First-principles data

TaVSe₄ [P6̄m2, no. 187], under biaxial strain of -1.6% in the (0001) plane by PBE+D3(BJ) => DOS near EF (about ±0.2 eV) 0.631 states/eV per atom, spin polarization near the Fermi level -18.61 %, largest on-site spin moment 0.786 μ_B, strain-induced change in total energy 6.837 meV per atom, mean in-plane stress σ∥ (positive = tensile) -3.361 GPa
SnSTe, 2D form, biaxial strain ε∥ = +0.5% by DFT (LDA) (remark: doubtful) => DOS near EF (about ±0.2 eV) 0.261 states/eV per atom
PdCo₃ [C2/m, no. 12], magnetic ordering: ferromagnetic by DFT (r2SCAN) => DOS near EF (about ±0.2 eV) 0.788 states/eV per atom, average vF 3.813 10⁵ m/s, spin polarization near the Fermi level -68.75 %, largest on-site spin moment 1.953 μ_B
Ti₂HfMg [Pmm2, no. 25], P = 8 GPa by DFT-PBEsol => DOS near EF (about ±0.2 eV) 1.238 states/eV per atom
InCoFe₂ [P4/mmm, no. 123] by DFT-PBE => DOS near EF (about ±0.2 eV) 0.831 states/eV per atom, average vF 2.331 10⁵ m/s, spin polarization near the Fermi level -64.35 %, VRH shear modulus G 56.28 GPa, Young's modulus E in the Hill approximation 149.6 GPa, C11 180.8 GPa
WNbS₄, 2D form, biaxial strain ε∥ = +4% by GFN1-xTB (tight binding) => DOS near EF (about ±0.2 eV) 0.939 states/eV per atom, strain-induced change in total energy 28.93 meV per atom, mean in-plane stress (σxx + σyy)/2 (negative in compression) 3.375 N/m
2H-tantalum(IV) selenide [P6₃/mmc, no. 194] by r2SCAN+D3(BJ) => DOS near EF (about ±0.2 eV) 0.765 states/eV per atom, energy relative to the R3m phase 2.48 meV per atom
InTaCSn [P3m1, no. 156], P = 0.5 GPa by DFT-PBE => DOS near EF (about ±0.2 eV) 0.451 states/eV per atom, average vF 3.693 10⁵ m/s
δ-CuTi, uniaxial ε_[100] = +3.6%, ε⊥ = 0 by DFT-PBEsol => DOS near EF (about ±0.2 eV) 1.291 states/eV per atom, average vF 3.713 10⁵ m/s, strain-induced change in total energy 6.881 meV per atom, uniaxial normal stress (compression negative) 4.493 GPa
SbVSe₄ [P6̄m2, no. 187], ε_biax = +2% in the (0001) plane, all other strains zero by DFT (LDA) => DOS near EF (about ±0.2 eV) 0.501 states/eV per atom, spin polarization near the Fermi level -23.48 %, largest on-site spin moment 1.155 μ_B
SnVSe₄, 2D form, biaxial strain ε∥ = +0.75% by optB86b-vdW => DOS near EF (about ±0.2 eV) 0.503 states/eV per atom, spin polarization near the Fermi level 58.29 %, largest on-site spin moment 0.939 μ_B
SnWS₃Se [P3m1, no. 156] by rev-vdW-DF2 => DOS near EF (about ±0.2 eV) 0.232 states/eV per atom
NbCs₂F₆ [P3̄m1, no. 164] by DFT-PBEsol => DOS near EF (about ±0.2 eV) 1.138 states/eV per atom
PdFeB₂ [Pmc2₁, no. 26], at the lattice parameters of FeCoB₂ by DFT (LDA) (remark: doubtful) => DOS near EF (about ±0.2 eV) 0.137 states/eV per atom
rock-salt indium monophosphide [Fm3̄m, no. 225] by PBE+SOC => DOS near EF (about ±0.2 eV) 0.529 states/eV per atom, average vF 7.244 10⁵ m/s
InSc₂BiN₄ [P4/mmm, no. 123], under biaxial strain of +1% in the (001) plane by DFT (LDA) => DOS near EF (about ±0.2 eV) 0.120 states/eV per atom
SnPb₃O [Pm3̄m, no. 221] by WC (remark: doubtful) => DOS near EF (about ±0.2 eV) 0.210 states/eV per atom
Nb3Sb [Pm-3n], -1% biaxial strain in the (111) plane by r2SCAN+rVV10 => DOS near EF (about ±0.2 eV) 0.505 states/eV per atom
Sn₂Cu₂AuNi₃ [Pm, no. 6] by revPBE => DOS near EF (about ±0.2 eV) 0.566 states/eV per atom
MoTiHfN₃ [P3m1, no. 156] by PW91 => DOS near EF (about ±0.2 eV) 0.519 states/eV per atom
NbTa₂ZrN₄ [Cmmm, no. 65] by DFT (r2SCAN) => DOS near EF (about ±0.2 eV) 0.371 states/eV per atom
Al₂NiPt [Pmn2₁, no. 31], [010] axis strained uniaxially by -4.5% by DFT-PBE => DOS near EF (about ±0.2 eV) 0.344 states/eV per atom, strain-induced change in total energy 10.40 meV per atom, uniaxial normal stress (compression negative) -4.533 GPa
TiTaRuCo5 [Pmm2], -1% biaxial strain in the (100) plane by DFT (r2SCAN) => DOS near EF (about ±0.2 eV) 0.978 states/eV per atom, strain-induced change in total energy 3.148 meV per atom, mean in-plane stress σ∥ (positive = tensile) -4.017 GPa
hexagonal magnesium diboride by PW91 => DOS near EF (about ±0.2 eV) 0.235 states/eV per atom, average vF 8.291 10⁵ m/s, Drude ħω_p (rms average over x, y and z) 7.014 eV, unscreened plasma energy in the basal plane 7.126 eV, intraband plasma energy for polarisation parallel to the c axis 6.783 eV, directionally averaged resistivity–mean free path product 9.105 10⁻¹⁶ Ω m²; vs measured: plasma energy = 6.3 eV (in the basal plane, 295 K, ellipsometry and reflectivity), plasma energy = 6.3 eV (roughly, along c, from the spectral weight below 1.7 eV, at room temperature, by ellipsometry and reflectivity, on a single crystal)